Simulation summary

SnB2O3F2 (P31m)
functional: GW (G₀W₀@r2SCAN)
calculated band gap: 7.27 eV
observed: band gap = 5.1 eV (powder, UV-vis reflectance)

Tl2PtTiSe4 (I4/mcm)
functional: HSE06
calculated band gap: 0.99 eV

SbOCl (C2/m)
functional: HSE06+D3
calculated band gap: 3.50 eV

Rb2ScInF6 (Fm-3m)
functional: r2SCAN+rVV10
calculated band gap: 3.91 eV

BiTa2S4 (R-3m)
functional: PBEsol
calculated band gap: 0.00 eV

RbTaB6O12 (R3)
functional: r2SCAN+rVV10
calculated band gap: 5.13 eV

CsSb3Te2 (P-3m1)
functional: HSE06
calculated band gap: 0.57 eV

alpha-ZnSO4
functional: HSE06
calculated band gap: 6.24 eV

LiThSb2 (P4/nmm)
functional: r2SCAN+rVV10
calculated band gap: 0.00 eV

LaPaN2Se (P3m1)
functional: HSE06
calculated band gap: 2.81 eV

Ca2Al3O6 (I-43m)
functional: HSE06
calculated band gap: 1.79 eV

Li4AlH3O2 (R-3m)
functional: r2SCAN+D4
calculated band gap: 5.02 eV

half-Heusler TiRhSb
functional: HSE06
calculated band gap: 1.49 eV

YO(IO3) (Pca21)
functional: HSE06
calculated band gap: 4.03 eV

Na2O2 (P-62m)
functional: DD-r2SCANH
calculated band gap: 6.83 eV

Mg2Ti2C (P-3m1)
functional: r2SCAN
calculated band gap: 0.00 eV